A neutral O vacancy (next to 5 Mg and 1 Mn) in Mg3MnO4 (C2/m) (32-atom cell) was studied in PBEsol0, where its calculated width of the largest electronic gap close to EF equals 3.167 eV, its calculated highest occupied to lowest unoccupied eigenvalue gap equals 3.167 eV, its net spin magnetisation per cell equals 0.000 Bohr magnetons and its maximum local spin moment equals 4.202 Bohr magnetons.

ordered InAs0.25P0.75 (P-43m, no. 215) was studied in HSE, where its calculated width of the largest electronic gap close to EF equals 1.110 eV and its calculated highest occupied to lowest unoccupied eigenvalue gap equals 1.110 eV.

Within LAK, Al on the Si site (AlSi) (site 5 of 7) in ordered Si0.875Ge0.125 (Cm, no. 8) (doped with 14.3% aluminum) is found to have a calculated width of the largest electronic gap close to EF of 0.376 eV and a calculated highest occupied to lowest unoccupied eigenvalue gap of 0.000 eV.

S on the P site (SP) (site 6 of 6) in GaAl5P6 (Pm, no. 6) (substituted fraction x = 1/12) was studied in AM05, where its calculated width of the largest electronic gap close to EF equals 1.304 eV and its calculated highest occupied to lowest unoccupied eigenvalue gap equals 0.000 eV.

Within mBJ, neutral P on the As site (PAs) (site 2 of 2) in ordered AlP0.6As0.4 (R3m, no. 160) (30 atoms/cell) is found to have a calculated width of the largest electronic gap close to EF of 2.106 eV and a calculated highest occupied to lowest unoccupied eigenvalue gap of 2.106 eV.

Within PBE0, Ge substituting for P in Na4HgP2 (R-3m) (1 in 8) is found to have a calculated width of the largest electronic gap close to EF of 0.772 eV, a calculated highest occupied to lowest unoccupied eigenvalue gap of 0.000 eV, a net spin magnetisation per cell of 1 Bohr magnetons and a maximum local spin moment of 0.211 Bohr magnetons.

Within HSE06@PBE, a neutral Si-on-Ge antisite in Ge3Si3N8 (P-6) (28-atom cell) is found to have a calculated width of the largest electronic gap close to EF of 4.455 eV and a calculated highest occupied to lowest unoccupied eigenvalue gap of 4.455 eV.

A neutral C vacancy (VC) (next to 2 Ge and 1 Sn) in a sheet of ordered Sn0.5Ge0.5C (32 atoms/cell) was studied in PBE+D3(BJ), where its calculated width of the largest electronic gap close to EF equals 0.494 eV and its calculated highest occupied to lowest unoccupied eigenvalue gap equals 0.386 eV.

Within PBE+D3, ordered Ge0.75Si0.25O2 (C2, no. 5) is found to have a calculated width of the largest electronic gap close to EF of 3.918 eV and a calculated highest occupied to lowest unoccupied eigenvalue gap of 3.918 eV.

Within r²SCAN, InI (C2/c) is found to have a calculated width of the largest electronic gap close to EF of 1.533 eV and a calculated highest occupied to lowest unoccupied eigenvalue gap of 1.533 eV.

Be on the Al site (BeAl) (site 4 of 4) in GaAl4As3Sb2 (Cm, no. 8) (substituted fraction x = 1/12) was studied in LAK, where its calculated width of the largest electronic gap close to EF equals 1.160 eV and its calculated highest occupied to lowest unoccupied eigenvalue gap equals 0.000 eV.

zinc telluride (I-4m2, no. 119) (biaxially strained by +1.5% in the (001) plane) was studied in HSE06@PBE, where its calculated width of the largest electronic gap close to EF equals 2.038 eV and its calculated highest occupied to lowest unoccupied eigenvalue gap equals 2.038 eV. Experiment gives unstrained ZnTe (F-43m) a band gap of 2.26 eV.

Within revPBE, a neutral Cd vacancy in CdZnTe2 (P-4m2) (32-atom cell) (remark: doubtful: the moment doesn't fit the electron count, so bands are partly filled on this k-mesh) is found to have a calculated width of the largest electronic gap close to EF of 1.214 eV and a calculated highest occupied to lowest unoccupied eigenvalue gap of 0.000 eV.

Within DFT-LDA, a neutral Cu interstitial defect (Cu_i) in calcium carbodiimide (R-3m, no. 166) (52 atoms/cell) is found to have a calculated width of the largest electronic gap close to EF of 1.830 eV and a calculated highest occupied to lowest unoccupied eigenvalue gap of 0.000 eV.

A neutral N vacancy (VN) (next to 3 Ge and 1 Si) in ordered Ge2.5Si0.5N4 (F-43m, no. 216) (28 atoms/cell) was studied in PBE+D3(BJ), where its calculated width of the largest electronic gap close to EF equals 0.233 eV and its calculated highest occupied to lowest unoccupied eigenvalue gap equals 0.000 eV.

Within GGA-PBE, LaYTa2O8 (C2, no. 5) is found to have a calculated width of the largest electronic gap close to EF of 3.996 eV and a calculated highest occupied to lowest unoccupied eigenvalue gap of 3.996 eV.

Within PBE+D3(BJ), In3Ga2AlP6 (P3m1, no. 156) is found to have a calculated width of the largest electronic gap close to EF of 0.816 eV and a calculated highest occupied to lowest unoccupied eigenvalue gap of 0.816 eV.

Cl on the S site (ClS) (site 2 of 4) in ordered In0.25Ga0.75S (P3m1, no. 156) (substituted fraction x = 1/16) was studied in PBE+D3(BJ) (remark: doubtful: the moment doesn't fit the electron count, so bands are partly filled on this k-mesh), where its calculated width of the largest electronic gap close to EF equals 0.632 eV and its calculated highest occupied to lowest unoccupied eigenvalue gap equals 0.000 eV.

Within r²SCAN, a neutral Ga vacancy (VGa) in CsGaS2-mC16 (32 atoms/cell) is found to have a calculated width of the largest electronic gap close to EF of 2.148 eV and a calculated highest occupied to lowest unoccupied eigenvalue gap of 0.584 eV.

Within HSE, Si on the P site (SiP) (next to 1 Al and 3 Sc) in ScAlP2 (P3m1, no. 156) (doped with 5.56% silicon) (remark: doubtful) is found to have a calculated width of the largest electronic gap close to EF of 0.965 eV.

Within PBEsol+D3(BJ), a neutral O vacancy (VO) (next to 1 Ge, 1 O, 1 Si and 1 Sn) in SnGeSi2O8 (Cmm2, no. 35) (24 atoms/cell) is found to have a calculated width of the largest electronic gap close to EF of 2.351 eV and a calculated highest occupied to lowest unoccupied eigenvalue gap of 2.351 eV.

In on the Si site (InSi) (next to 3 Ge and 1 Si) in ordered Ge0.25Si0.75 (R3m, no. 160) (biaxial ε∥ = +1.5% in (0001) ({111} in cubic indices), 1/21 substitution) was studied in mBJ (remark: doubtful: the k-points may have missed a band edge, or a crossing of bands), where its calculated width of the largest electronic gap close to EF equals 1.084 eV.

Zn3HgS2Te2 (P3m1, no. 156) was studied in r2SCAN+rVV10, where its calculated width of the largest electronic gap close to EF equals 0.339 eV and its calculated highest occupied to lowest unoccupied eigenvalue gap equals 0.339 eV.

Within rev-vdW-DF2+U, Ta on the Nb site (TaNb) in rhombohedral sodium metaniobate (R3c, no. 161) (substituted fraction x = 1/8) is found to have a calculated width of the largest electronic gap close to EF of 2.714 eV and a calculated highest occupied to lowest unoccupied eigenvalue gap of 2.714 eV. In the lab, undoped NaNbO3 (Pbcm) shows a band gap of 3.4 eV (approximate typical value).

Within HSE, Ga on the Zn site (GaZn) (site 1 of 2) in 4H-zinc monosulfide (P63mc, no. 186) (substituted fraction x = 1/16) is found to have a calculated width of the largest electronic gap close to EF of 2.382 eV and a calculated highest occupied to lowest unoccupied eigenvalue gap of 0.000 eV. Experiment gives undoped ZnS (4H, P63mc) a band gap of 3.85 eV.

Within PBE0, neutral Se on the Mo site (SeMo) (next to 6 S) in MoSSe (P-6m2, no. 187) (24 atoms/cell) (remark: doubtful) is found to have a calculated width of the largest electronic gap close to EF of 1.243 eV. When MoSSe (Janus 1H monolayer, P3m1) is measured, the optical gap is 1.75 eV (monolayer, 77 K, photoluminescence).

Within r²SCAN, Al on the Hg site (AlHg) (site 2 of 3) in ordered Hg0.5Zn0.5S (Cm, no. 8) (doped with 16.7% aluminum) is found to have a calculated width of the largest electronic gap close to EF of 1.160 eV and a calculated highest occupied to lowest unoccupied eigenvalue gap of 0.000 eV.

Within DFT-LDA, a neutral Sb vacancy (VSb) in half-Heusler ScNiSb (F-43m, no. 216) (48 atoms/cell) is found to have a calculated width of the largest electronic gap close to EF of 0.258 eV and a calculated highest occupied to lowest unoccupied eigenvalue gap of 0.000 eV. When undoped ScNiSb (F-43m) is measured, the band gap is 0.38 eV (Arrhenius fit of resistivity).

Within HSE, F on the O site (FO) (next to 1 W) in tungstia (P-421m, no. 113) (substituted fraction x = 1/24) is found to have a calculated width of the largest electronic gap close to EF of 1.989 eV and a calculated highest occupied to lowest unoccupied eigenvalue gap of 0.000 eV. Experimentally, undoped WO3 (phase not stated) has a band gap of 2.7 eV (indirect, approximate).

W2SSeTe2 (P3m1, no. 156) was studied in HSE06@PBE, where its calculated width of the largest electronic gap close to EF equals 0.629 eV and its calculated highest occupied to lowest unoccupied eigenvalue gap equals 0.629 eV.

Ca on the Na site (CaNa) (3-fold site) in anticotunnite sodium monosulfide (substituted fraction x = 1/16) was studied in GGA-PBE, where its calculated width of the largest electronic gap close to EF equals 2.098 eV and its calculated highest occupied to lowest unoccupied eigenvalue gap equals 0.000 eV.

Within r²SCAN, Zn on the Cu site (ZnCu) in Cs2CuNbSe4 (Fddd, no. 70) (doped with 25% zinc) is found to have a calculated width of the largest electronic gap close to EF of 1.508 eV and a calculated highest occupied to lowest unoccupied eigenvalue gap of 0.275 eV.